Calculated properties

According to DFT (r2SCAN), Ag3AlF8 (C222) has a calculated band gap of 0.00 eV.

According to hybrid DFT (HSE06), In2PAs (Pm) (+2.4% equibiaxial strain in (001), other strain components zero) has a calculated band gap of 0.54 eV.

At the PBE0@PBE level, BiBr3 (P21/c) (+0.5% uniaxial strain along [010]) shows a calculated band gap of 4.12 eV.

At the DD-RSH-CAM level, chalcopyrite AgAlSe2 shows a calculated band gap of 2.68 eV. Experimentally, AgAlSe2 (I-42d) has a band gap of 2.55 eV.

At the DFT (PBEsol) level, YRu3AlSn (P6_3/mmc) (+3.6% equibiaxial strain in (0001), other strain components zero) shows a calculated band gap of 0.00 eV.

At the hybrid DFT (HSE06) level, Cd4ZnS5 (I-4m2) ((001) biaxial strain, ε = -0.8%) shows a calculated band gap of 2.25 eV.

According to r²SCAN+D3(BJ), Sn2PtS3Se3 (P3m1) (+0.8% biaxial strain in the (0001) plane) has a calculated band gap of 0.43 eV.

According to hybrid DFT (HSE06), InGa3Al4N2As6 (Cm) has a calculated band gap of 0.85 eV.

According to hybrid DFT (HSE06), Ag3VO4 (Imm2) has a calculated band gap of 1.61 eV.

At the DFT (PBEsol) level, chalcopyrite MgSiP2 (I-42d) shows a calculated band gap of 1.15 eV. Experiment gives it a band gap of 2.03 eV (chalcopyrite, 298 K, pseudodirect, E perpendicular to c, photoconductivity).

According to DFT (r2SCAN), Fe4Sb4Se3S (P1) (at 10 GPa) has a calculated band gap of 0.80 eV.

According to rev-vdW-DF2, PtCuO4 (I41md) has a calculated band gap of 0.00 eV.

At the HSE06+D3 level, C12H4F4Cl2Se2 (P-1) (-1.5% uniaxial deformation along [010], cell otherwise fixed) shows a calculated band gap of 2.61 eV.

According to SCAN, VZrPt2S8 (P3m1) has a calculated band gap of 0.00 eV.

According to hybrid DFT (HSE06), Al2Te3 (I4_1md) has a calculated band gap of 2.45 eV. When Al2Te3 (phase not stated) is measured, the band gap is 2.5 eV.

According to DFT-LDA, TiPtAl2 (P4/mmm) has a calculated band gap of 0.00 eV.

According to PBEsol+DMFT, MnRePt6Ni (Fmm2) has a calculated band gap of 0.00 eV.

According to WC, Na2InAlTe4 (I-4) has a calculated band gap of 1.64 eV.

According to HSE06+D3(BJ), FeMgSe (P-3m1) has a calculated band gap of 0.00 eV.

At the hybrid DFT (HSE06) level, SnGeSe2 (R-3m) shows a calculated band gap of 0.00 eV.

According to hybrid DFT (HSE06), La2Cu2AlGa5 (Amm2) (-1.2% uniaxial strain along [001]) has a calculated band gap of 0.00 eV.

According to DFT-LDA, Cu2MoCl6 (R-3) has a calculated band gap of 0.00 eV.

According to hybrid DFT (HSE06), AuLi2 (I4_1/amd) has a calculated band gap of 0.00 eV.

At the hybrid DFT (HSE06) level, Na2PtS2 (Immm) (+0.8% uniaxial strain along [010]) shows a calculated band gap of 1.82 eV.

At the DFT (r2SCAN) level, InGaAlP3 (P3m1) shows a calculated band gap of 1.51 eV.

At the hybrid DFT (HSE06) level, TlSbF6 (R-3) shows a calculated band gap of 5.32 eV.

At the MS1 level, WP (I4_1md) shows a calculated band gap of 0.00 eV. As measured, WP (Pnma) has a band gap of 0 eV (a metal, no gap).

According to HSEsol, Sb3AuO6 (P2/m) has a calculated band gap of 1.12 eV.

At the DD-r²SCANH level, CrInO4 (P-3m1) shows a calculated band gap of 3.90 eV.

According to GW (G0W0 from r²SCAN), ScNbO4 (P-4m2) has a calculated band gap of 3.07 eV. When ScNbO4 (monoclinic wolframite-type, P2/c) is measured, the band gap is 4.8 eV (powder, UV-vis diffuse reflectance).

According to r²SCAN+rVV10, Mg3Zn3P4 (P-43m) has a calculated band gap of 1.16 eV.

According to M08-SO, Ag2HgSiS3Te (Cm) ((010) biaxial strain, ε = +2%) has a calculated band gap of 2.86 eV.